Calculated properties

Task: estimate the rMS-RPBEl result for U2Ru2Ga (P4/mbm) (remark: doubtful: it includes the strain energy of another functional's geometry).
Answer: formation energy -0.2 eV per atom

Task: estimate the DFT (LDA) result for Ba2MgMoO6 (P4/mmm) (P4/mmm order with 67% unlike pairs).
Answer: calculated band gap 0.9 eV
As measured, Ba2MgMoO6 (Fm-3m) has a band gap of 2.7 eV (powder, diffuse reflectance).

Task: estimate the vdW-DF3-opt1 result for Hf2WSe3Te3 (P3m1).
Answer: density of states within about 0.2 eV of the Fermi level 0.276 states/eV per atom

Task: estimate the revTPSS result for ZnPbSn2O6 (R3).
Answer: hole mass (harmonic mean over directions) 1.709 m_e

Q: What does HSE06+D3 give for monoclinic S5TeTiW2 (Cm)?
A: The shortest distance from Te to its first shell of neighbours is 2.713 Å and the longest distance from Te to its first shell of neighbours is 2.786 Å.

Q: What does HISS give for tetragonal CoGeLa (P4/nmm) (spins alternating (100) planes) (remark: doubtful: it includes the strain energy of another functional's geometry)?
A: The energy relative to the ferromagnetic start is -90.20 meV per Co atom.

Q: What does r2SCAN+D3(BJ) give for monoclinic Se10V2Zr3 (C2/m)?
A: The net magnetic moment is 0.2 μB per atom.

Task: estimate the v2-sregTM result for orthorhombic Co2MnNi3 (Amm2).
Answer: density of states within about 0.2 eV of the Fermi level 0.974 states/eV per atom, spin polarisation near the Fermi level -29.27 % and largest spin moment on one atom 2.659 μB

Task: estimate the BLYP result for CrCo2Te4 (C2/m).
Answer: net magnetic moment 0.5 μB per atom

Task: estimate the HSEsol result for rhombohedral BaCrF6 (R-3m) (spins ferromagnetic).
Answer: largest spin moment on one atom 2.008 μB

Task: estimate the PET-OMat-S (machine-learned potential) result for LaVGeN (P4/nmm).
Answer: shear modulus (Hill average) 67.06 GPa, Young's modulus (Hill average) 170.7 GPa, elastic constant C11 171.8 GPa, elastic constant C12 106.1 GPa, elastic constant C13 72.30 GPa and elastic constant C33 293.2 GPa

Q: What does DFT (LDA) give for monoclinic SSe4TeW3 (Cm) (at 2 GPa)?
A: The volume is 20 Å³ per atom.

Task: estimate the PET-OMAD-S (machine-learned potential) result for rhombohedral Cd2MgSe5Sn2 (R3m) (R3m order with 30% unlike pairs).
Answer: formation energy -0.6 eV per atom

Task: estimate the SevenNet-0+D3(BJ) (machine-learned potential) result for monoclinic CsNa2SSe3Ta (Cm) (remark: doubtful: it relaxed to a cell whose proportions differ from the given one's by over 8%).
Answer: volume 29 Å³ per atom

Task: estimate the GAM result for MgCd2Zn2O5 (P1) (remark: doubtful: it includes the strain energy of another functional's geometry).
Answer: formation energy -1.3 eV per atom

Q: What does MACE-MPA-0 (machine-learned potential) give for tetragonal FePt5V2 (P-4m2)?
A: The elastic constant C44 is 138.9 GPa, the Poisson's ratio (Hill average) is 0.297, the longitudinal speed of sound in a polycrystal is 4.830 km/s, the transverse speed of sound in a polycrystal is 2.595 km/s and the elastic Debye temperature is 353.5 K.